First-principles data

1. cubic rubidium hexaiodostannate: PBE atomic volume 46 Å^3/atom [measured: volume = 43.36 Å³/atom (diffraction)]
2. orthorhombic IrNi2Au (No. 47): PET-OMat-S (machine-learned potential) atomic volume 14 Å^3/atom
3. trigonal sodium selenite (Na2SeO3) (No. 150): PBEsol atomic volume 14 Å^3/atom [measured: Na2SeO3 (P21/c): volume = 14.03 Å³/atom (293 K, diffraction)]
4. LiAgPdH2 (Cmcm): PET-MAD-S 1.6 (machine-learned potential) atomic volume 11 Å^3/atom
5. monoclinic Cd2Hg2SeTe3 (No. 8): PBE atomic volume 35 Å^3/atom
6. rhombohedral Zr2CO (No. 166): SevenNet-0 (machine-learned potential) atomic volume 13 Å^3/atom
7. cubic Ga4AsP3 (No. 215): PET-MAD-S 1.6 (machine-learned potential) atomic volume 21 Å^3/atom
8. monoclinic RbBiO2 (No. 15): PBE atomic volume 23 Å^3/atom
9. monoclinic Zr2SiGe (No. 11): PBE atomic volume 18 Å^3/atom
10. monoclinic InGaO3 (No. 8): LDA atomic volume 12 Å^3/atom [measured: InGaO3 (P63/mmc): volume = 11.42 Å³/atom (diffraction)]
11. Ta4Nb4C5P3 (Cm): PET-OMat-S (machine-learned potential) atomic volume 14 Å^3/atom
12. monoclinic SnGe3O8 (No. 10): PBE atomic volume 10 Å^3/atom
13. CsCl-type potassium chloride: r2SCAN atomic volume 27 Å^3/atom [measured: KCl (Fm-3m): volume = 30.94 Å³/atom (diffraction)]
14. hexagonal TaNbC2 (No. 187): PBEsol atomic volume 13 Å^3/atom
15. tetragonal HZO (HfZrO4) (No. 88): MACE-MPA-0 (machine-learned potential) atomic volume 12 Å^3/atom
16. fluorite-type cobalt disilicide: SevenNet-0 (machine-learned potential) atomic volume 13 Å^3/atom [measured: volume = 12.87 Å³/atom (diffraction)]